DFT results

DFT-HSE06 gives tetragonal Mg₅Zr₄(110) in I4/mmm (13.9 Å film) a work function of 3.8 eV.
MS-PBEl gives trigonal La₂Fe₃(101̄0) in P3̄m1 (10.5 Å film) a work function of 2.9 eV.
TPSS gives orthorhombic IrPTe(010) in Pmn2₁ (19.6 Å film) a work function of 4.7 eV.
DFT-r2SCAN gives monoclinic Bi₃AsSe₂(010) in C2/c (20.7 Å film) a work function of 3.8 eV.
AM05 gives orthorhombic AuAg₄Sn(110) in Amm2 (7.7 Å film) (remark: doubtful: the cells may differ in a second way, such as a distortion that only some of them made, so their differences needn't come from the stated change) a work function of 4.4 eV.
optB88-vdW gives cubic SnCoGe(110) in F4̄3m (14.5 Å film) a work function of 4.5 eV.
r2SCAN+rVV10 predicts that tetragonal Ni₃CuAl₂(110) in P4/mmm (8.2 Å film) has a work function of 4.9 eV.
r2SCAN+SOC gives orthorhombic TiPt₅(100) in Cmmm (9.7 Å film) a work function of 5.1 eV.
DFT-r2SCAN predicts that the (10-11) surface of Co in P6/mmm (9.8 Å film) has a work function of 4.8 eV. As measured, Co (P63/mmc) has a work function of 5 eV (UPS).
DFT-HSE06 predicts that a (11-20) film of Y3C (about 7 Å thick) has a work function of 2.8 eV.
DFT-PBEsol gives a (001)-oriented film of silver nickelate (AgNiO₂) (about 7 Å thick (on the ordered crystal's own axes), with Au for the outermost Ag) a work function of 5.3 eV.
DFT-HSE06 gives monoclinic TaW₅(110) in C2/m (12.0 Å film) a work function of 4.1 eV.
DFT-r2SCAN predicts that tetragonal RuCuAl₄(100) in P4/nbm (11.9 Å film) has a work function of 4.3 eV.
DFT-r2SCAN predicts that tetragonal MgLaPd₂Zn(100) in I4̄m2 (6.0 Å film) (remark: doubtful) has a work function of 3.7 eV.
DFT-HSE06 gives an atomically thin sheet of W₂ReMoS₆Se₂ (remark: doubtful) a work function of 4.5 eV.
DFT-PBEsol predicts that orthorhombic BaAu₂VSe₄(010) in I222 (7.8 Å film) has a work function of 4.6 eV.